optB88-vdW run on Tl4CdI6 [P4/mnc] finished: formation energy = -0.66 eV/atom
r2SCAN+D4 run on L12 CrPt3 finished: formation energy = -0.33 eV/atom
RPA run on dolomite (CaMg(CO3)2), on the r2SCAN structure finished: formation energy = -2.35 eV/atom [experiment: formation enthalpy -556 kcal/mol (298 K)]
HSE run on AlB2-type LuB2 finished: formation energy = -0.68 eV/atom
SCAN run on BaMnF4 [Cmc2_1] finished: formation energy = -3.54 eV/atom
rev-vdW-DF2 run on Heusler Ni2TaAl finished: formation energy = -0.47 eV/atom
optB86b-vdW run on GaCl3 [C2/m] finished: formation energy = -1.25 eV/atom [experiment: formation enthalpy -525 kJ/mol (298 K, thermochemical tables)]
PBE+U run on spinel CdCr2Se4 finished: formation energy = -0.63 eV/atom
B3LYP run on AuSe [C2/m] (remark: it relaxed far from the starting structure) finished: formation energy = -0.22 eV/atom [experiment: formation enthalpy -9.008 kJ/mol]
BLYP run on monazite CePO4 finished: formation energy = -3.00 eV/atom [experiment: formation enthalpy -1964 kJ/mol (powder, 298 K, oxide melt solution calorimetry)]
B3LYP run on MgCr2O4 [Fd-3m] finished: formation energy = -2.72 eV/atom [experiment: formation enthalpy -2.6408 eV/atom (picrochromite, 298.15 K)]
HSE run on CaTaO2N [Pmc2_1] finished: formation energy = -2.48 eV/atom